LAK predicts that orthorhombic Cu2 Ge1 Hg1 S2 Te2 (Fmm2, #42) (on the lattice of Cu2HgSnS2Te2) (remark: doubtful: the gap is so narrow that the bands may be crossed or inverted) has a calculated lowest direct bandgap of 0.066 eV.
evGW@r2SCAN predicts that Cd2Hg2ZnS5 (R3m) has a calculated lowest direct bandgap of 1.175 eV.
PBEsol gives monoclinic Be1 Hg1 Mg2 Te6 Zn2 (C2, #5) (+4.5% shear strain between [100] and [010]) a calculated lowest direct bandgap of 1.117 eV.
HSE06 predicts that cubic Al1 Ir1 Os1 Ti1 (F-43m, #216) has a calculated lowest direct bandgap of 1.355 eV.
r2SCAN gives monoclinic I2 Se2 Sn3 (C2/m, #12) (on the lattice of Sn3S2I2) a calculated lowest direct bandgap of 0.667 eV.
HSE06 predicts that orthorhombic S3 Se1 Sn2 (Ima2, #46) (-3% biaxial strain in the (001) plane) has a calculated lowest direct bandgap of 1.317 eV.
DD-PBE0 gives BAl4As4Sb (I-4m2) a calculated lowest direct bandgap of 0.952 eV.
LDA predicts that rhombohedral Mg1 Te1 (R-3m, #166) has a calculated lowest direct bandgap of 1.924 eV. Experimentally, Mg1 Te1 (F-43m) has a band gap of 3.6 eV.
GFN1-xTB (tight binding) gives monoclinic Mo2 Se6 W1 (Cm, #8) (remark: doubtful: it relaxed to a cell whose proportions differ from the given one's by over 8%) a calculated lowest direct bandgap of 1.190 eV.
LC-ωPBE gives orthorhombic As2 Ge1 O5 (Cmc2_1, #36) a calculated lowest direct bandgap of 9.240 eV.
HSE06+D3(BJ) gives monoclinic Bi4 Ca1 O8 Sr1 (Cm, #8) (+2.4% biaxial strain in the (100) plane) a calculated lowest direct bandgap of 3.828 eV.
HSEsol gives 2H-WSe2 a calculated lowest direct bandgap of 1.922 eV. In the lab, WSe2 (P63/mmc) shows a smallest direct gap of 1.62 eV (300 K, piezoreflectance).
r2SCAN predicts that orthorhombic Pb3 S4 Sn1 (Amm2, #38) (+0.8% biaxial strain in the (001) plane) has a calculated lowest direct bandgap of 1.286 eV.
GLLB-SC predicts that orthorhombic Ba3 Ca1 Te4 (Cmmm, #65) (+1% biaxial strain in the (001) plane) has a calculated lowest direct bandgap of 3.184 eV.
SCAN gives tetragonal Cu6 Se8 Ta1 V1 (P-4m2, #115) a calculated lowest direct bandgap of 1.285 eV.
HSE06 gives cubic Li3 N1 (Pm-3m, #221) (+1.5% uniaxial strain along [001]) a calculated lowest direct bandgap of 2.516 eV.
r2SCAN0 gives hexagonal Cr1 P2 (P6_3/mmc, #194) a calculated lowest direct bandgap of 1.628 eV.
HSE06 gives hexagonal Ac1 Cs1 Se2 (P6_3/mmc, #194) (on the lattice of CsAcS2) a calculated lowest direct bandgap of 3.230 eV.
HSE06 predicts that cubic Fe1 Ga1 Rh1 Zr1 (F-43m, #216) (at 3 GPa) has a calculated lowest direct bandgap of 0.869 eV.
HSE06 gives monoclinic Cd1 Ga1 Li1 Te3 (Cm, #8) a calculated lowest direct bandgap of 1.664 eV.
r2SCAN gives InGa2SbAs2 (Cm) a calculated lowest direct bandgap of 0.266 eV.
evGW@r2SCAN predicts that orthorhombic Se4 Sr5 Te1 (Immm, #71) (on the lattice of Ba5Se4Te) has a calculated lowest direct bandgap of 3.812 eV.
HISS gives perovskite KZnF3 (Pm-3m, #221) (at 20 GPa) a calculated lowest direct bandgap of 10.87 eV.
HSE06 gives MgGeN2 (R3m) (+2% biaxial strain in the (10-10) plane) a calculated lowest direct bandgap of 1.259 eV. In experiments on MgGeN2 (Pna21), the band gap is 4.28 eV (film, optical transmittance).